First-principles data

Q: What does DFT-PBEsol give for Nb<sub>2</sub>MoIr<sub>3</sub>Co<sub>6</sub> intermetallic (Pmmm, No. 47) (biaxially strained by -1.2% in the (001) plane)?
A: The calculated electronic band gap is 0.00 eV.

Q: What does hybrid DFT (HSE06) give for VMo<sub>3</sub> intermetallic (Fm-3m, No. 225) (pressurized to 7.5 GPa)?
A: The calculated electronic band gap is 0.00 eV.

Q: What does PBEsol+DMFT give for Ni5GaP (P4/mmm) (on the lattice of Pd5GaP)?
A: The calculated electronic band gap is 0.00 eV.

Task: estimate the HSE06+D3(BJ) result for SnPt<sub>4</sub>S<sub>7</sub>Se<sub>3</sub> (P3m1, No. 156) (pressurized to 3 GPa).
Answer: calculated electronic band gap 0.00 eV

Task: estimate the LAK result for Zn<sub>2</sub>GeSiN<sub>4</sub> (I-4, No. 82).
Answer: calculated electronic band gap 3.41 eV

Q: What does hybrid DFT (HSE06) give for RuCo<sub>2</sub>NiAl<sub>2</sub> intermetallic (P3m1, No. 156) (pressurized to 5 GPa)?
A: The calculated electronic band gap is 0.00 eV.

Task: estimate the DFT-PBEsol result for FePt<sub>3</sub>Ni<sub>3</sub> intermetallic (R3m, No. 160).
Answer: calculated electronic band gap 0.00 eV

Q: What does DFT (r2SCAN) give for SnSi5N8 (Pm) (+4.5% shear strain between [010] and [001])?
A: The calculated electronic band gap is 3.55 eV.

Q: What does DFT-PBEsol give for Hf4ScGaN2 (P-6m2) (+1% uniaxial strain along [1-100])?
A: The calculated electronic band gap is 0.00 eV.

Task: estimate the vdW-DF result for AlBiS (Cmc21) (-1% biaxial strain in the (001) plane).
Answer: calculated electronic band gap 0.00 eV

Task: estimate the DFT-PBEsol result for Rb<sub>2</sub>AgHoF<sub>6</sub> (rubidium silver holmium fluoride) (I4/m, No. 87) (in the unit cell of Rb<sub>2</sub>NaHoF<sub>6</sub>).
Answer: calculated electronic band gap 0.87 eV

In the lab, InN (P63mc) shows a band gap of 0.7 eV (photoluminescence).
Task: estimate the DFT (r2SCAN) result for wurtzite InN (P6<sub>3</sub>mc, No. 186) (remark: doubtful: the gap is so narrow that the bands may be crossed or inverted).
Answer: calculated electronic band gap 0.08 eV

Q: What does HSE06+D3(BJ) give for As<sub>2</sub>S<sub>7</sub> (P-1, No. 2) (in the unit cell of P<sub>2</sub>S<sub>7</sub>)?
A: The calculated electronic band gap is 2.03 eV.

Q: What does hybrid DFT (HSE06) give for Pb<sub>3</sub>Sn<sub>3</sub>S<sub>4</sub>Se<sub>2</sub> (P3m1, No. 156) (under uniaxial strain of -3% in the [11-20] direction) (remark: doubtful: the cells may differ in a second way, such as a distortion that only some of them made, so their differences needn't come from the stated change)?
A: The calculated electronic band gap is 0.28 eV.

Task: estimate the hybrid DFT (HSE06) result for WMoRuNi (Pmm2).
Answer: calculated electronic band gap 0.00 eV

Measurements on unstrained FeSi2 (β, Cmce) find a band gap of 0.87 eV (pseudo-direct, approximate).
Q: What does PBEsol+DMFT give for fluorite-type FeSi<sub>2</sub> ((111)-plane biaxial strain: +1.5%, cell clamped out of plane)?
A: The calculated electronic band gap is 0.00 eV.

Task: estimate the DFT (r2SCAN) result for KCoGaF<sub>6</sub> (potassium cobalt gallium fluoride) (P312, No. 149).
Answer: calculated electronic band gap 0.00 eV

Task: estimate the HSE06@PBE result for tetragonal CsReO<sub>4</sub> (I4<sub>1</sub>/amd, No. 141).
Answer: calculated electronic band gap 5.85 eV

Q: What does HISS+SOC give for BaZnCd<sub>6</sub> intermetallic (P4/mmm, No. 123)?
A: The calculated electronic band gap is 0.00 eV.

Task: estimate the DFT (r2SCAN) result for Hf<sub>2</sub>Pt<sub>3</sub>Cu<sub>3</sub> intermetallic (Pmmm, No. 47) (pressurized to 4.5 GPa).
Answer: calculated electronic band gap 0.00 eV

Task: estimate the PBEsol+SOC result for ZnIn<sub>2</sub>SnN<sub>4</sub> (zinc indium tin nitride) (Pm, No. 6).
Answer: calculated electronic band gap 0.00 eV

Q: What does vdW-DF2 give for HfGeSi2O8 (I-4m2)?
A: The calculated electronic band gap is 0.37 eV.

Q: What does AM05 give for Yb2NiPdSb2 (P-4m2) (remark: 4f levels left out)?
A: The calculated electronic band gap is 0.00 eV.

Q: What does HSEsol give for Sc2Ir3PdSi4 (P-4m2)?
A: The calculated electronic band gap is 0.00 eV.